Compound & Symmetry & System & Theory & Volume [Å³/atom] & measured \\
\hline
monoclinic IrPtGeSi & Pm & -0.5% isotropic strain within the (010) plane & PBE & 15.6 & - \\
rhombohedral ZrV$_6$N$_7$ & R-3 & - & GFN1-xTB (tight binding) & 8.4 & - \\
monoclinic La$_4$O$_4$SSe & P2/m & +2.4% isotropic strain within the (001) plane & SevenNet-0 (machine-learned potential) & 20.9 & - \\
orthorhombic CrSBr (chromium sulfur bromide) & Pmmn & AFM stacking of FM (010) layers & optB88-vdW & 21.8 & - \\
β-silicon carbide & - & at a pressure of 2.5 GPa & PET-MAD-S 1.6 (machine-learned potential) & 10.2 & SiC (F-43m) at ambient pressure: volume 10.35 Å³/atom (diffraction) \\
orthorhombic ZnSeO$_3$ (zinc selenite) & Pbca & +1.5% [100] uniaxial strain & PBEsol & 13.6 & unstrained ZnSeO3 (Pbca): volume 13.40 Å³/atom (diffraction) \\
orthorhombic ordered Pd$_2$Ge$_{0.75}$Si$_{0.25}$ & Pmm2 & - & r2SCAN & 14.8 & - \\
InS & I4/mcm & - & PBEsol & 23.9 & InS (Pnnm): volume 23.29 Å³/atom (diffraction) \\
trigonal In$_3$Sc$_2$AlN$_6$ & P31m & - & PET-OMat-S (machine-learned potential) & 14.5 & - \\
cubic perovskite NdAlO3 & Pm-3m & - & MACE-MPA-0 (machine-learned potential) & 10.8 & NdAlO3 (R-3c): volume 10.69 Å³/atom (diffraction) \\
SrBPF10 & P-62m & - & PBEsol & 13.5 & - \\
cubic Cu$_3$SbS$_4$ & I-43m & - & AM05 & 16.8 & Cu3SbS4 (I-42m): volume 19.55 Å³/atom (diffraction) \\
PtNi2Sn & Fm-3m & - & PBEsol & 13.7 & - \\
hexagonal Ta$_2$NbN$_3$ & P-6 & -2.4% isotropic strain within the (0001) plane & PBE & 11.2 & - \\
monoclinic ordered Sn$_{0.75}$Si$_{0.25}$O$_2$ & P2/m & at a pressure of 10 GPa & rigid-ion Morse (force field) & 10.6 & - \\
cuprite copper(I) oxide & - & -1.5% isotropic strain within the (001) plane & PET-OMat-S (machine-learned potential) & 13.1 & unstrained Cu2O (Pn-3m): volume 12.96 Å³/atom (diffraction) \\
TiSiO4 & Cmmm & - & PW91 & 9.4 & - \\
rhombohedral InScZnO$_4$ & R3m & -1% [11-20] uniaxial strain & SevenNet-l3i5 (machine-learned potential) & 13.1 & - \\
monoclinic TaNb$_2$C$_3$ & C2/m & - & PET-OMat-S (machine-learned potential) & 11.3 & - \\
orthorhombic RuCuAl$_2$ & Cmme & - & PBE & 13.5 & - \\
wurtzite cadmium sulphide & P6$_3$mc & - & PBEsol & 24.8 & volume 25.12 Å³/atom (diffraction) \\
rhombohedral RuNiSi$_4$ & R-3m & - & PBEsol & 13.9 & - \\
Ta2VMn & P2/m & - & vdW-DF-cx & 14.9 & - \\
trigonal PbSiN$_2$ & P3m1 & -0.5% isotropic strain within the (0001) plane & r2SCAN+rVV10 & 15.0 & - \\
rhombohedral MnFeO$_3$ & R3c & - & PET-OMat-S (machine-learned potential) & 10.7 & - \\
Mg & Fm-3m & - & PBE & 23.1 & Mg (P63/mmc): volume 23.79 Å³/atom (diffraction) \\
rhombohedral ordered GaP$_{0.875}$As$_{0.125}$ & R3 & - & MACE-MPA-0 (machine-learned potential) & 19.8 & - \\
wurtzite BP & P63mc & +2% biaxial strain in the (0001) plane & GFN1-xTB (tight binding) & 12.4 & unstrained BP (F-43m): volume 11.68 Å³/atom (diffraction) \\
Mg2PbAsBr3 & #123 & - & PBE & 28.9 & - \\
orthorhombic In$_2$GaAs$_3$ & Imm2 & - & revPBE & 28.6 & - \\
rhombohedral ordered Cd$_3$P$_{0.5}$As$_{1.5}$ & R-3m & - & r2SCAN & 25.4 & - \\
cubic CoNi & Fd-3m & - & MACE-MPA-0 (machine-learned potential) & 11.0 & - \\